Computed values

Compound & Symmetry & Case & Method & Calculated bandgap [eV] & experiment \\
\hline
cubic SrSe & Fm3̄m & [001]–[110] shear strain: +2.4% & r²SCAN & 2.63 & unstrained SrSe (NaCl type, Fm-3m): band gap = 3.81 eV (single crystal, 2 K, indirect, X conduction band to Gamma valence band) \\
monoclinic IrPt₃Si₄ & Pm & - & GGA-PBEsol & 0.00 & - \\
rhombohedral ordered Cd₀.₅Zn₀.₅SnO₃ & R3 & -0.5% (0001) biaxial strain & PBE0@PBE & 3.70 & - \\
orthorhombic LuHf₂Zr & Pmm2 & - & SCAN & 0.00 & - \\
monoclinic ZnSnO₂ & Pm & +1.5% (001) biaxial strain & GGA-PBE & 0.84 & - \\
orthorhombic TiVSi₄ & Amm2 & +3.6% (001) biaxial strain & GGA-PBE & 0.00 & - \\
monoclinic Nb₂O₅ & P2₁/m & - & PBE0+D3(BJ)-ATM & 4.92 & Nb2O5 (U3O8 type): band gap = 3.3 eV \\
Ca3SbN & Pm-3m & +2% uniaxial strain along [110] & PW91 & 0.42 & - \\
hexagonal TaCrC₂ & P6̄m2 & under 20 GPa & RPBE+SOC & 0.00 & - \\
cubic Cs₂PtCl₆ & Fm3̄m & uniaxial strain ∥ [001]: +1.5% & HSEsol & 3.41 & unstrained Cs2PtCl6 (Fm-3m): optical gap = 2.16 eV (powder) \\
tetragonal Ta₅Ge₃ & I4/mcm & -1% (001) biaxial strain & r²SCAN & 0.00 & unstrained Ta5Ge3 (α, I4/mcm): band gap = 0 eV (metallic, no gap) \\
1T-HfSe2 & P-3m1 & - & HSE & 0.92 & band gap = 1.0 eV (295 K, scanning tunnelling spectroscopy) \\